formula  space group  functional  result  experiment
CsCl-type TmCd  Pm-3m  PBEsol  lattice constant a 3.632 Å  a = 3.66 Å
AuCu3-type LuPt₃  -  HSE06  lattice constant a 4.058 Å  a = 4.027 Å (diffraction)
vanadium(III) oxychloride  Pmmn, orthorhombic  r2SCAN+D4  lattice constant a 3.296 Å; lattice constant b 3.748 Å; lattice constant c 7.993 Å  a = 3.78, b = 3.3, c = 7.91 Å (orthorhombic layered oxyhalide (FeOCl type), on the paper's own axes)
type-II clathrate Na₃Si₁₇  -  HSE06+D3  lattice constant a 14.526 Å  a = 14.712 Å (clathrate-II, 300 K, synchrotron powder XRD)
B11 ZrAg  P4/nmm  PBE+D3  lattice constant a 3.449 Å; lattice constant c 6.545 Å  a = 3.468, c = 6.603 Å (diffraction)
PbFeO(BO₃)  Pnma, orthorhombic  vdW-DF-cx  lattice constant a 6.531 Å; lattice constant b 5.904 Å; lattice constant c 8.778 Å  a = 6.984, b = 5.974, c = 8.345 Å (diffraction, on the paper's own axes)
Tl2O  R-3m  PBE0  lattice constant a 3.553 Å; lattice constant c 39.594 Å  a = 3.516, c = 37.84 Å (anti-CdI2 polytype, rhombohedral)
TmAu₃  Pmmn, orthorhombic  PBE+D3  lattice constant a 4.941 Å; lattice constant b 6.000 Å; lattice constant c 5.085 Å  a = 5.068, b = 6.03, c = 4.93 Å (diffraction, on the paper's own axes)
BaTe₄O₉  C2/c, monoclinic  LDA  lattice constant a 19.069 Å; lattice constant b 4.383 Å; lattice constant c 22.848 Å; cell angle β 112.46 degrees  -
barite (barium sulfate)  -  PBEsol  lattice constant a 8.847 Å; lattice constant b 5.419 Å; lattice constant c 7.133 Å  a = 8.884, b = 5.456, c = 7.157 Å (diffraction, on the paper's own axes)
PbTaSe2  P-6m2  r2SCAN+D3  lattice constant a 3.444 Å; lattice constant c 9.354 Å  a = 3.44, c = 9.35 Å (diffraction)
RbPb₂Br₅  I4/mcm, tetragonal  PBE+D3  lattice constant a 8.429 Å; lattice constant c 14.483 Å  a = 8.445, c = 14.593 Å (tetragonal (NH4)Pb2Br5 type, 300 K, synchrotron X-ray powder diffraction)
danburite (CaSi₂B₂O₈)  -  RPBE  lattice constant a 8.254 Å; lattice constant b 7.879 Å; lattice constant c 8.945 Å  a = 8.038, b = 8.752, c = 7.73 Å (danburite (orthorhombic Pnam), 300 K, Pnam setting, X-ray diffraction, on the paper's own axes)
θ-Fe4Al13  C2/m  r2SCAN0  lattice constant a 15.577 Å; lattice constant b 8.146 Å; lattice constant c 12.545 Å; cell angle β 107.49 degrees  a = 15.495, b = 8.084, c = 12.491 Å (monoclinic, powder XRD, on the paper's own axes)
jamesonite (Pb₄FeSb₆S₁₄)  -  r2SCAN+D4  lattice constant a 4.058 Å; lattice constant b 19.207 Å; lattice constant c 15.644 Å; cell angle β 91.95 degrees  -
tungsten tetrachloride  C2/m, monoclinic  PBEsol  lattice constant a 12.241 Å; lattice constant b 6.402 Å; lattice constant c 8.370 Å; cell angle β 130.84 degrees  a = 11.782, b = 6.475, c = 8.062 Å (single crystal, single-crystal X-ray diffraction, on the paper's own axes)
zinc arsenide  P4₂/nmc, tetragonal  LDA  lattice constant a 8.179 Å; lattice constant c 11.472 Å  a = 8.316, c = 11.76 Å (Zn3P2 type)
BeAlSiO₄(OH)  P2₁/c, monoclinic  LAK  lattice constant a 4.638 Å; lattice constant b 14.367 Å; lattice constant c 4.791 Å; cell angle β 100.33 degrees  c = 4.633 Å (euclase, monoclinic, single crystal, 300 K, P21/a setting, single-crystal XRD, on the paper's own axes)
ytterbium  Fm3̄m, cubic  LAK  lattice constant a 5.281 Å  a = 5.46 Å (fcc, 298 K)
UN  Fm-3m  rVV10  lattice constant a 4.926 Å  a = 4.89 Å
Heusler Co₂TiSn  -  BEEF-vdW  lattice constant a 6.111 Å  a = 6.07 Å (L2_1 full Heusler)
ilmenite NiTiO3  R-3  r2SCAN0  lattice constant a 5.005 Å; lattice constant c 13.726 Å  a = 5.032, c = 13.792 Å (ilmenite)
magnesium silicide  Fm3̄m, cubic  vdW-DF-cx  lattice constant a 6.351 Å  a = 6.35 Å (anti-fluorite, 298 K)
monoclinic germanium phosphide  C2/m, monoclinic  LDA  lattice constant a 14.172 Å; lattice constant b 3.659 Å; lattice constant c 8.881 Å; cell angle β 96.74 degrees  a = 15.195, b = 3.634, c = 9.194 Å (single crystal, single-crystal X-ray diffraction, on the paper's own axes)
cubic double perovskite barium yttrium tantalate  -  RPBE  lattice constant a 8.584 Å  a = 8.435 Å (diffraction)
spinel trinickel tetrasulfide  -  OFR2  lattice constant a 9.366 Å  a = 9.489 Å (powder, X-ray diffractometer)
HoRh  Pm-3m  PBE0  lattice constant a 3.383 Å  a = 3.377 Å (CsCl type, 298 K)
3C-silver  -  rev-vdW-DF2  lattice constant a 4.103 Å  a = 4.08 Å (photographic X-ray diffraction)
pyrite-type silicon diarsenide  Pa3̄, cubic  LDA  lattice constant a 5.986 Å  a = 6.023 Å (diffraction)
FeB-type YNi  -  r2SCAN+rVV10  lattice constant a 7.150 Å; lattice constant b 4.063 Å; lattice constant c 5.463 Å  a = 7.12 Å (single crystal, single-crystal rotation and Weissenberg X-ray photographs, on the paper's own axes)
HoIr  Pm-3m  revPBE+D3  lattice constant a 3.360 Å  a = 3.383 Å (diffraction)
cerium hexaboride  Pm3̄m, cubic  LAK  lattice constant a 4.153 Å  a = 4.137 Å (D2_1)